SmMnGe (P4/nmm): calculated and measured properties

Lattice constant c: calculated: DFT-PBEsol 7.368 Å | lab: 7.375 Å (powder diffraction)
Lattice constant a: calculated: DFT-PBEsol 3.951 Å | lab: 4.134 Å (powder diffraction)